DFT results

Crystal	Symmetry	System	Functional	Remark	Result	measured
SrCu2B2O6	I4/mcm, #140	ε_biax = +3% in the (100) plane	DFT-PBE	not the ground state	cell parameter along the c axis 7.084 Å; calculated density 3.701 g/cc; nearest-neighbor distance averaged over all atoms 1.605 Å; shortest center-to-vertex distance in the Cu coordination polyhedron 1.931 Å; largest Cu–ligand distance in the first coordination shell 2.008 Å	unstrained SrCu2B2O6 (tetragonal, I-42m): density = 4.1 g/cm³; unstrained SrCu2B2O6 (I4/mcm): a = 9.001, c = 6.655 Å (diffraction)
ordered Mo0.5W0.5N	P3m1, #156	ε_biax = +1% in the (10-10) plane	DFT-PBE	-	cell parameter along the c axis 23.18 Å; calculated density 12.44 g/cc; nearest-neighbor distance averaged over all atoms 2.186 Å; shortest center-to-vertex distance in the N coordination polyhedron 2.179 Å; largest N–ligand distance in the first coordination shell 2.217 Å; perpendicular strain ε⊥ along the (10-10) normal -0.665 %	-